When the (010) surface plane of HgZn3S4 (Cm, monoclinic) (film 7.9 angstroms in thickness) is calculated with HSE06@PBE, the electron affinity is 3.88 eV.

Measurements on AlAs (F-43m) find an electron affinity of 3.5 eV (approximate value). We ran DFT-r2SCAN on the (110) surface plane of AlAs (film 8.0 angstroms in thickness) and found that its electron affinity is 4.14 eV.

Measurements on the (110) surface of GaP (F-43m) find an electron affinity of 3.74 eV ((110) face, photoemission ionisation energy less the band gap). We ran DFT-PBEsol on the (110) surface plane of GaP (film 11.7 angstroms in thickness) and found that its electron affinity is 4.07 eV.

Experiment gives AlN (wurtzite, P63mc) an electron affinity of 1.9 eV (298 K). We ran PBEsol+D3(BJ) on the (10-10) surface plane of AlN (film 8.1 angstroms in thickness) and found that its electron affinity is 3.17 eV.